Simulation summary

formula  space group  system  functional  remark  result  lab value
SnPtS₄  -  2D sheet, strained +2% along both in-plane axes  TPSS  -  CBM depth below vacuum 4.88 eV  -
CoZrP₂  P4/nmm, No. 129  -  PBE  -  V/N 14.4 Å³/atom  -
ordered MoS₀.₅Se₁.₅  -  2D sheet  PBE  doubtful  IP 5.30 eV  -
ordered Hf₀.₂₅Ti₀.₇₅O₂  P3m1, No. 156  -  SevenNet-l3i5 (machine-learned potential)  -  ΔEf -3.09 eV per atom  -
MnTe  R-3m, No. 166  -  PBEsol+U  -  largest single-site spin moment (m_max) 4.496 μB  MnTe (P63/mmc): ordered moment = 4.62 μB (for Mn, at 2 K, by neutron diffraction, on a single crystal)
LiBiV₂O₇  C2, No. 5  ε_[001] = -0.8%, uniaxial  PBEsol  -  V/N 13.7 Å³/atom  -
Mg₂PBr  R-3m, No. 166  -  PBE  -  lattice parameter a 3.936 Å; c-axis length 19.55 Å; ρ_calc 3.029 g/cm3; mean nearest-neighbour distance 2.694 Å  -
IrCu  P-1  -  BLYP  -  density of states N(E) averaged over approximately EF ± 0.2 eV 1.233 states/eV per atom  -